Calculated properties

Nb6AlGaC2 [Amm2], ε_biax = +3% in the (010) plane, all other strains zero by r2SCAN → theoretical E_gap 0.00 eV
Pt2AgAuGa4 [Pm], +1% biaxial strain in the (010) plane by HISS+SOC → electronic density of states near the Fermi level (within about 0.2 eV) 0.194 states/eV per atom
BaVO3 [Pm-3m], +3% uniaxial strain along [111] by LAK (remark: doubtful) → magnetization M 0.20 Bohr magnetons per atom
Cs3TaSe4 [I-42m] by DD-RSH-CAM → theoretical E_g^dir 4.433 eV
Mg3CdZn3O7 [R3m], (0001) plane strained biaxially by +2.4% by HSE06 → theoretical E_gap 2.16 eV
UIrAl [P-62m] by SevenNet-l3i5 (machine-learned potential) → enthalpy of formation -0.67 eV per atom
GaTeS [P21/c] by revTPSS (remark: doubtful) → electronic density of states near the Fermi level (within about 0.4 eV) 0.147 states/eV per atom
LaNi2TaO6 [R3] by r2SCAN → enthalpy of formation -2.49 eV per atom
Ni2CuIn5 [Imm2] by PBEsol → average volume per atom 19.3 Å³/atom
Zn2SnHfO6 [R3] by vdW-DF → theoretical E_g^dir 2.391 eV
Sc6WO12 [R-3], -1% uniaxial strain along [1-100] by HSE06 → average volume per atom 11.3 Å³/atom; vs experiment: unstrained Sc6WO12 (R-3): volume 11.64 Å³/atom (diffraction)
H2ZnF4 [C2/m] by r2SCAN+D3(BJ) → enthalpy of formation -1.98 eV per atom
BeSe2 [Pnnm], at 2 GPa by PBEsol → average volume per atom 16.7 Å³/atom
Cu3AlTe4 [I-42m] by PBEsol → enthalpy of formation -0.15 eV per atom
wurtzite MgS [P63mc], started as wurtzite by PBEsol → energy relative to the P3m1 phase -7.05 meV/atom
Rb2O [Pnma] by optB88-vdW → average volume per atom 23.8 Å³/atom; vs experiment: Rb2O (Fm-3m): volume 25.52 Å³/atom (diffraction)
Tl2MnF4 [I4/mmm] by HSE06 → max. atomic spin moment m_s 4.640 μB
FePtNi4 [Cmmm], (100) plane strained biaxially by +1.5% by PBEsol → average volume per atom 11.6 Å³/atom
LaCrH6 [R-3m] by TM → average volume per atom 9.1 Å³/atom
Zr2SnSiO8 [Imm2] by SevenNet-0+D3(BJ) (machine-learned potential) (remark: without LO-TO splitting) → highest Γ-point phonon frequency 811 cm⁻¹
CrPt12Sn3 [P4/mmm] by SevenNet-l3i5 (machine-learned potential) → elastic stiffness coefficient c44 45.13 GPa, ν_VRH 0.393, polycrystalline longitudinal sound velocity 3.919 km/s, speed of sound (shear waves, polycrystal) 1.643 km/s, elastic Debye temperature θ_D 217.8 K
indium disilicate (In2Si2O7) [P21/m], uniaxial strain ∥ [100]: +0.75% by r2SCAN → average volume per atom 11.8 Å³/atom; vs experiment: unstrained In2Si2O7 (C2/m): volume 11.89 Å³/atom (300 K, diffraction)
Lu2OS2 [P21/c], at 10 GPa by HSE06 → theoretical E_g^dir 3.634 eV
BaRh2Sn [Pmmn] by LDA+SOC → average volume per atom 22.8 Å³/atom
In4Al2P5As [P3m1], (0001) plane strained biaxially by +0.8% by GFN1-xTB (tight binding) → strain-induced change in total energy 1.131 meV/atom, half-trace of the in-plane stress tensor (compression negative) 0.906 GPa
uranium arsenide (UAs) [P63/mmc], starting from the wurtzite structure by HSE06 → average volume per atom 32.4 Å³/atom; vs experiment: UAs (Fm-3m): volume 23.96 Å³/atom (diffraction)
Hf5N4 [I4/m] by MACE-MPA-0 (machine-learned potential) → enthalpy of formation -1.65 eV per atom
CH3N3O2Se [P-1] by DSH → theoretical E_gap 7.15 eV
Cs3CrO8 [I-42m] by r2SCAN → enthalpy of formation -1.28 eV per atom
CoFe5 [Amm2], uniaxial strain ∥ [100]: +2.4% by r2SCAN → electronic density of states near the Fermi level (within about 0.2 eV) 0.922 states/eV per atom, spin polarisation of the electronic states near the Fermi level -73.91 %, max. atomic spin moment m_s 2.617 μB
Sc3Ni2Si4 [C2/m] by PBEsol → electronic density of states near the Fermi level (within about 0.2 eV) 0.482 states/eV per atom
tricalcium tungstate (Ca3WO6) [P21/c], uniaxial strain ∥ [100]: +2.4% by HSE06 → theoretical E_gap 4.60 eV; vs experiment: unstrained Ca3WO6 (P21/c): band gap 3.6 eV (powder, diffuse reflectance)